Simulation summary

Crystal, Space group, Case, Theory, Remark, Atomic volume [Å³/atom], experimental value
LiHfIrGe, F-43m, -, DFT (PBEsol), -, 14.8, -
In₄AlP₄As, R3m, +1% (11-20) biaxial strain, PET-OMAD-S+D3(BJ) (machine-learned potential), -, 24.5, -
SrZrTi₂O₇, C2, -, r²SCAN-L, -, 14.7, -
PdSe₂, P2₁/c, -1% (010) biaxial strain, optB88-vdW, -, 22.1, unstrained PdSe2 (Pbca): volume = 21.20 Å³/atom (diffraction)
CS₂, P4₂/mnm, pressure: 4 GPa, SevenNet-0+D3(BJ) (machine-learned potential), doubtful: it relaxed to a cell whose proportions differ from the given one's by over 8%, 20.1, -
LaPtAuAl₂, P4/nmm, -, DFT (PBEsol), -, 19.7, -
Pd₄Ag₅, C2/m, -0.75% (001) biaxial strain, DFT (PBEsol), -, 15.5, -
La₂CuIrAs₂O₂, P-4m2, -1.5% (001) biaxial strain, MACE-MPA-0 (machine-learned potential), -, 17.9, -
LaPd3B, Pm-3m, -, PBEsol+U, -, 16.4, volume = 15.13 Å³/atom (diffraction)
LiCoC₄O₄, I-4m2, -, DFT (PBEsol), -, 13.3, -
MnAu₅Al, P4/mmm, -, SevenNet-l3i5 (machine-learned potential), -, 18.2, -
MgNi2Te3, P6322, -1.6% biaxial strain in the (0001) plane, PBEsol+SOC, -, 19.9, -
MnPt₂Al, Cmmm, -, r2SCAN meta-GGA, not the ground state, 14.6, -
HfTi2Ni4Sb4, Ama2, -, HSE06 hybrid DFT, -, 18.5, -
Pd₂Pt₃Ni₂, I4mm, -, EAM (force field), -, 13.7, -
Ag₄Cu₅, I4/mmm, -, DFT (PBEsol), -, 13.7, -